Calculated properties

r²SCAN predicts that Bi12GeO20 [I23] has a computed minimum direct band gap of 3.28 eV.

optB88-vdW predicts that α-Fe₂O₃ [R3̄c, #167] has a modulus of elasticity in shear (isotropic) of 73.0 GPa, a Young's modulus (isotropic average) of 192 GPa, a Poisson's ratio of a randomly oriented polycrystal of 0.317, an elastic tensor component C11 of 289 GPa, an elastic tensor component C12 of 135 GPa and an elastic tensor component C13 of 116 GPa. Experimentally, it has a shear modulus of 95.2 GPa (hematite), a Young's modulus of 275 GPa (hematite), a Poisson's ratio of 0.28 (hematite) and a C11 of 355.9 GPa (single crystal, 298 K, ultrasonic).

r2SCAN+D4 predicts that phenacite (Be₂SiO₄) has a cell parameter a of 12.432 Å and a c-axis lattice parameter of 8.222 Å. In experiments on it, a = 12.472, c = 8.252 Å (phenacite, 298 K, X-ray diffraction).

HSE06+D3 gives ScAlO3 perovskite [Pnma] a volume of 9 Å^3/atom. Experimentally, it has a volume of 9.30 Å³/atom (293 K, diffraction).

r2SCAN+D3 gives C54 TiSi₂ [Fddd, #70] an elastic tensor component C33 of 451 GPa, an elastic tensor component C44 of 80.8 GPa and an elastic tensor component C66 of 130 GPa.

r2SCAN+U, Reuss's bound at 300 K gives zircon-type CrYO₄ a bulk modulus K of 131 GPa. Measurements on CrYO4 (I41/amd) find a bulk modulus of 136 GPa (zircon, powder, 300 K, high-pressure XRD).

r²SCAN predicts that MnBr2 [P-3m1] has a cohesive energy (E_c) of 3.20 eV atom⁻¹. When MnBr2 (P-3m1) is measured, the cohesive energy is 209.4 kcal/mol (experimental atomization energy per formula unit).

GGA-PBEsol gives delta-CsPbI3 [Pnma] an enthalpy of formation of -1.0 eV atom⁻¹. In the lab, it shows a formation enthalpy of -1.117 eV/atom (solution calorimetry in DMSO).